DFT (PBE) predicts that ordered Rb0.5Li0.5Sn in Fd-3m has a volume of 36.7 Å³/atom.

r2SCAN meta-GGA gives Bi3CuPr5 in P63/mcm a volume of 30.1 Å³/atom.

Measurements on Co5Ce2B2 (P63/mmc) find a volume of 12.58 Å³/atom (diffraction). DFT (PBE) predicts that Co5Ce2B2 in R-3m has a volume of 12.4 Å³/atom.

r2SCAN+rVV10 predicts that Zn2GeTe4 in I-42m has a volume of 30.2 Å³/atom.

r2SCAN+rVV10 gives ordered Ta0.5Nb0.5S2 in P-6m2 a volume of 19.5 Å³/atom.

r2SCAN+U predicts that Co5O8H2 in P2/m has a volume of 8.5 Å³/atom.

r2SCAN meta-GGA gives K2Mo2Br5Cl3 in C2 a volume of 30.4 Å³/atom.

r2SCAN meta-GGA predicts that Eu3Hg2 in P4/mbm has a volume of 32.3 Å³/atom.

Experimentally, ZrPdSn (F-43m) has a volume of 21.05 Å³/atom (diffraction). r2SCAN meta-GGA predicts that ZrPdSn in F-43m has a volume of 21.4 Å³/atom.

r2SCAN+rVV10 predicts that Tl4RbCl5 in R-3m has a volume of 27.7 Å³/atom.

In the lab, MgO2H2 (P-3m1) shows a volume of 8.20 Å³/atom (diffraction). rev-vdW-DF2 predicts that MgO2H2 in Cmc21 has a volume of 7.9 Å³/atom.

r2SCAN meta-GGA gives Nb2F9 in P1 a volume of 14.2 Å³/atom.

In the lab, Fe2Na3SbO6 (C2/m) shows a volume of 11.28 Å³/atom (298 K, diffraction). r2SCAN+U gives Fe2Na3SbO6 in C2/m a volume of 11.4 Å³/atom.

r2SCAN+U predicts that FeClF in P21 has a volume of 16.3 Å³/atom.

DFT (PBE) predicts that DyOI in P4/nmm has a volume of 26.9 Å³/atom.

r2SCAN meta-GGA predicts that NiSr2H4 in Pnma has a volume of 13.3 Å³/atom.